Computed values

formula, space group, case, theory, V/N [Å³/atom], experimental value
cubic PZO, Pm-3m, started as Pmmm, r2SCAN+rVV10, 14.3, "PbZrO3 (Pbam): volume 14.25 Å³/atom (300 K, diffraction)"
NaMg4Sc, F-43m, -1.2% uniaxial strain along [111], SevenNet-0 (machine-learned potential), 25.4, -
TiV2NbSi8, Pmm2, +2% biaxial strain in the (001) plane, GGA-PBE, 14.2, -
Pd3Nb2Se8, Pbam, -2% biaxial strain in the (001) plane, PET-MAD-S 1.6 (machine-learned potential), 23.0, -
IrCu2Al3, Cmmm, +2.4% biaxial strain in the (001) plane, PET-OMAD-S (machine-learned potential), 13.3, -
SnPbGe2, P-4m2, -, MACE-MPA-0 (machine-learned potential), 30.3, -
TaSbO5, Pm, at 6 GPa, GGA-PBE, 13.6, -
Sn3SSe2, Immm, -, r2SCAN meta-GGA, 26.2, -
Li2Al2SiGe3O12, P1, -, MACE-MPA-0 (machine-learned potential), 10.8, -
TiMoN, I-4m2, +1.6% biaxial strain in the (001) plane, GGA-PBE, 12.2, -
LiZn2, P6/mmm, -, PBE+D3(BJ), 14.2, -
Tl2AgTiF6, Fm-3m, +0.5% biaxial strain in the (001) plane, PET-OMat-S (machine-learned potential), 17.8, -